Computed values

compound & space group & system & theory & remark & result & expt. \\
\hline
Ca$_{2}$LaIn$_{9}$ & I4/mmm & I4/mmm ordered phase, 67% dissimilar pairs & MACE-MPA-0 (machine-learned potential) & - & v$_{t}$ (polycrystal) 1.812 km/s; Debye temperature from elastic constants 199.8 K & - \\
CClN & I4mm & at a pressure of 2 GPa & HSE06+D3 & - & calculated electronic band gap 6.48 eV & - \\
lutetium(III) sulfide & Pnma & using the Bi$_{2}$S$_{3}$ cell parameters & HSEsol & - & calculated electronic band gap 2.58 eV & unstrained Lu2S3 (R-3c): band gap = 3.44 eV (295 K, optical absorption edge) \\
SrPdAl3 & I4mm & - & WC & - & DOS within ~0.2 eV of E$_{F}$ 0.453 states/eV per atom & - \\
Sc$_{4}$TaP$_{5}$ & Immm & - & HSE06 hybrid DFT & doubtful: it includes the strain energy of another functional's geometry & formation enthalpy -1.48 eV per atom & - \\
In5GaAs4Sb2 & P3m1 & - & r2SCAN+SOC & - & cell volume per atom 29.7 A^3/atom & - \\
RuAu$_{3}$Al$_{4}$ & P4/mmm & using the RuPt$_{3}$Al$_{4}$ cell parameters & r2SCAN meta-GGA & - & ⟨d$_{NN}$⟩ 2.622 Å; mean distance d$_{avg}$ of the 12 nearest atoms from the Au site 2.739 Å & - \\
HgMgSeTe & P3m1 & - & SevenNet-0 (machine-learned potential) & - & Hill-averaged shear modulus G$_{H}$ 10.70 GPa; polycrystalline Young's modulus (Hill) 29.33 GPa; c$_{11}$ 50.70 GPa; c$_{12}$ 31.87 GPa; c$_{13}$ 28.86 GPa; c$_{33}$ 58.91 GPa & - \\
InAl$_{7}$As$_{7}$Bi & Cm & - & DFT (PBEsol) & doubtful & harmonic average of the effective mass of holes over crystal directions 0.338 mₑ & - \\
RnF$_{3}$ & P2$_{1}$/c & - & vdW-DF-cx & doubtful: it includes the strain energy of another functional's geometry & formation enthalpy -0.98 eV per atom & - \\
CaRu$_{2}$BSi$_{2}$ & P4/mmm & - & r2SCAN meta-GGA & - & formation enthalpy -0.59 eV per atom & - \\
rocksaline MgWN$_{2}$ & - & - & DFT (PBEsol) & doubtful: two programs disagree under PBEsol & average electron effective mass 0.64 mₑ & - \\